Hg5CrO6 (C2/c): calculated and measured properties

Volume: measured: 17.91 Å³/atom (diffraction) | calculated: r2SCAN+U 18.2 Å³/atom
Density: measured: 8.91 g/cm³ (wattersite) | calculated: r2SCAN+U 8.75 g/cm³